| formula | symmetry | system | theory | remark | result | observed |
|---|---|---|---|---|---|---|
| CdSnSb2 | I-42d | (110) surface, 13.8 Å film | r2SCAN | - | avg. NN distance rNN 2.809 Å; extent of the slab's atomic coordinates along the surface normal 12.53 Å; smallest interatomic separation 2.737 Å | - |
| Ca2 P3 Rh7 Sc1 | I4̄m2, No. 119 | neutral V_Rh defect (site 2 of 4), 26-atom supercell, referenced to the pure elements | HSE06 | doubtful: it includes the strain energy of another functional's geometry | ΔEf 1.4 eV | - |
| Cd1 Pb1 Se2 Sn2 Te2 | Pmmm, No. 47 | - | PBEsol | doubtful: the cell and its end members may not have kept one structure | mixing energy relative to PbCdSn₂Se₄ and PbCdSn₂Te₄ in the Pmmm structure 40.30 meV atom⁻¹ | - |
| Mg8SiSn3 | - | (111) film, about 12 Å thick, with Hg for the outermost Mg | HISS+SOC | doubtful: the gap is so narrow that the bands may be crossed or inverted | calculated Eg^dir 0.067 eV | - |
| Co4 In1 O8 | F4̄3m, No. 216 | Ir_Co defect, substitution level 1/8 | vdW-DF-C09 | - | DOS near EF (about ±0.4 eV) 0.849 states/eV per atom; spin polarisation of the electronic states near the Fermi level -22.91 %; net magnetic moment of the simulation cell (spin only) 1.798 μ_B; highest spin moment of any atom 0.258 μ_B | - |
| LaFeCN | P4/nmm | - | r2SCAN | - | enthalpy of formation -0.5 eV/atom | - |
| Li1 S1 Se1 Tl1 | I2₁2₁2₁, No. 24 | neutral S_Se defect, 32-atom supercell, referenced to the pure elements | r2SCAN+SOC | doubtful: it includes the strain energy of another functional's geometry | ΔEf -0.1 eV | - |
| Al2 Ca1 O4 | P2₁/m, No. 11 | C_O defect (site 3 of 4), doped with 12.5% carbon | PBEsol+D3 | - | calculated occupied-unoccupied gap 0.107 eV | - |
| Al4 As1 In1 P4 | Imm2, No. 44 | neutral V_P defect (site 2 of 4), supercell size: 30 atoms | r2SCAN+D3(BJ) | - | net magnetic moment of the simulation cell (spin only) 1 μ_B; highest spin moment of any atom 0.063 μ_B | - |
| Ca2 Cu9 Sc1 | C2/m, No. 12 | - | PBEsol | without LO-TO splitting | maximum zone-center phonon frequency (no LO-TO splitting) 285 1/cm | - |
| Ti5Ru4Rh | P4/mmm | - | r2SCAN+rVV10 | - | atomic volume 14 Å³/atom | - |
| rhombohedral Bi2Te3 | R-3m | Se substituting for Te (6-fold site), 1 in 21 | rVV10 | - | substitution energy -0.2 eV | - |
| Pt2 S3 | R3̄m, No. 166 | neutral V_Pt defect (3-fold site), supercell size: 40 atoms | rMS-RPBEl | - | DOS near EF (about ±0.4 eV) 0.232 states/eV per atom | - |
| Fe1 Ir2 Ni1 Ta2 Zn2 | P4̄m2, No. 115 | neutral Zn_Ta defect, supercell size: 32 atoms | BEEF-vdW | - | DOS near EF (about ±0.4 eV) 0.496 states/eV per atom; spin polarisation of the electronic states near the Fermi level -18.18 %; net magnetic moment of the simulation cell (spin only) 3.161 μ_B; highest spin moment of any atom 1.364 μ_B | - |
| As5 Ga5 In2 P2 | Imm2, No. 44 | neutral V_As defect (site 5 of 5), 28-atom supercell, referenced to the pure elements | PBEsol | - | ΔEf 2.7 eV | - |
| Ca3Ag2Zn | P4/mmm | (110) surface, 7.7 Å film | r2SCAN+SOC | - | WF 3.0 eV | - |
| Cl2 O2 W1 | Cc, No. 9 | two-dimensional crystal, number of layers: 3 | r2SCAN | - | calculated Eg^dir 2.499 eV | bulk Cl2 O2 W1 (Cc): band gap 2.8 eV (UV-vis diffuse reflectance) |
| As5 Ga5 In1 P1 | Pm, No. 6 | Al_Ga defect (site 4 of 5), substitution level 1/10 | PBEsol | - | substitution energy -0.2 eV | - |
| (101̄0) MAX-phase Mo₂GaC surface | - | 13.1 Å slab | LDA | - | DOS near EF (about ±0.2 eV) 0.793 states/eV per atom | - |
| Pt3 S3 Se2 Te1 | Cm, No. 8 | - | rev-vdW-DF2 | - | atomic volume 20 Å³/atom | - |
| zinc-blende AlAs | F-43m | (110) surface, 8.0 Å film | PBEsol | - | γ_surf 0.8 J/m^2 | - |
| Ag1 Cl6 Pd1 Tl2 | Fm3̄m, No. 225 | - | r2SCAN+rVV10 | - | DOS near EF (about ±0.4 eV) 0.247 states/eV per atom | - |
| In1 O8 Sc1 W2 | P3̄m1, No. 164 | neutral V_W defect, supercell size: 36 atoms | r2SCAN | - | calculated widest band gap in the vicinity of the Fermi level 3.377 eV; calculated occupied-unoccupied gap 3.377 eV | - |
| Cr2 Ti1 | - | (101̄0) surface slab, ~8 Å thick, outermost Cr replaced by Fe | PBEsol | - | avg. NN distance rNN 2.439 Å; out-of-plane distance between the outermost atoms 6.792 Å; distance from a substituted site to the nearest host atom in the film 2.308 Å | - |